Simulation summary

Calculations on Bi2OTe2 (P4/nmm) with HSE06@PBE yield a calculated direct gap Eg,dir of 1.211 eV.
Calculations on HfTi2VO8 (P-4m2) with vdW-DF2 (remark: doubtful: it includes the strain energy of another functional's geometry) yield a ΔEf of -3.3 eV/atom.
With PBE, we obtain for LiMnNbO4 (P4322) a unit-cell parameter a of 6.154 angstrom, a c-axis lattice parameter of 8.695 angstrom, a crystallographic density Dx of 4.413 g/cc and an average nearest-neighbor distance of 1.942 angstrom. When LiMnNbO4 (P4322) is measured, a = 6.186, c = 8.531 Å (powder, X-ray diffraction).
Calculations on Ga2AlSbAs2 (P3m1) (-3% uniaxial strain along [11-20]) with PBE yield an avg. transverse strain εT of 0.691 %.
With PBE, we obtain for tetragonal SrHfO3 (uniaxial ε_[100] = +2.25%, ε⊥ = 0) a lowest ω_opt(Γ) (< 0 if imaginary) of -86.16 cm⁻¹, a ⟨ε∞⟩ of 4.368 and a n_avg (long-wavelength limit, mean over directions) of 2.090.
Calculations on ScB4As5 (R3m) with SevenNet-l3i5 (machine-learned potential) yield a cell volume per atom of 16 Å³ per atom.
Calculations on Y3TaO7 (Cmcm) ((001)-plane biaxial strain: +1%) with PBE yield a harmonic average of the effective mass of holes over crystal directions of 1.742 m₀, an E_strain of 2.089 meV per atom and a mean in-plane stress σ∥ (positive = tensile) of 2.708 GPa.
With Buckingham (force field), we obtain for TiO2 (P3121) a cell volume per atom of 21 Å³ per atom. Experimentally, TiO2 (P42/mnm) has a volume of 10.39 Å³/atom (300 K, diffraction).